Computed values

When SiO2 (P42/mnm) is measured, the optical gap is 8.75 eV (single crystal, 290 K, optical absorption threshold). When SiO2 (silicon(IV) oxide) (Ama2) is calculated with DFT-PBEsol, the computed smallest direct gap is 5.668 eV.

We ran DFT-PBE on TiHfPb2O6 (P4/mmm) (remark: doubtful) and found that its electron band mass is 0.79 mₑ.

In the lab, unstrained SnMgNa2 (P63/mmc) shows a volume of 27.85 Å³/atom (293 K, diffraction). We ran DFT-PBEsol on SnMgNa2 (P63/mmc) ((0001) biaxial strain, ε = -3%) and found that its mean atomic volume is 25.8 Å³ per atom.

We ran PET-OMat-S (machine-learned potential) on Cu5Ni3Pt2 (C2/m) (remark: without LO-TO splitting) and found that its ω_max(Γ) is 259 cm⁻¹.

We ran DFT-PBEsol on MgCu2-type erbium dialuminide (remark: doubtful) and found that its E_f is -0.51 eV/atom.

When Ga3NP2 (P3m1) is calculated with DFT-PBEsol, the mean atomic volume is 17.1 Å³ per atom.

When a sheet of Sn2PbBaF8 (in-plane εxx = εyy = +1.5%) is calculated with hybrid DFT (HSE06), the computed smallest direct gap is 5.491 eV.

When Si3C (R3m) (uniaxially strained by -1% along [0001]) is calculated with DFT-PBE, the mean atomic volume is 14.8 Å³ per atom.

Measurements on SnMo6S8 (R-3) find a volume of 18.54 Å³/atom (diffraction). We ran DFT-PBEsol on SnMo6S8 (R-3) and found that its mean atomic volume is 17.9 Å³ per atom.

We ran DFT (r2SCAN) on SnHf3O8 (I-42m) and found that its mean atomic volume is 11.2 Å³ per atom.

When ordered W0.5Mo0.5O3 (P6/mmm) is calculated with PET-OMat-S (machine-learned potential), the lowest q = 0 optical phonon frequency ν_opt (minus sign if imaginary) is -295.0 cm⁻¹.

When SnNbS4 (P2/m) (uniaxially strained by -1.5% along [010]) is calculated with optB88-vdW, the density of electronic states g(E) within roughly 0.2 eV on either side of the Fermi level is 0.422 states/eV per atom.

When Sr2La2V4O11 (P1) is calculated with PBE+U, the cell length a is 3.945 Å, the b-axis length is 8.116 Å and the lattice parameter c is 8.738 Å.

Measurements on CaF2 (Fm-3m) find a volume of 13.59 Å³/atom (diffraction). We ran DFT (r2SCAN) on CaF2 (calcium difluoride) (Fm-3m) and found that its mean atomic volume is 13.4 Å³ per atom.

When Na2K2GeSe4 (Fddd) is calculated with DFT-PBE, the direction-averaged optical dielectric constant is 4.462 and the mean long-wavelength refractive index is 2.112.

When ZnSiO3 (zinc metasilicate) (C2/m) (uniaxially strained by +3% along [010], zero transverse strain) is calculated with PBE0@PBE, the computed smallest direct gap is 5.227 eV.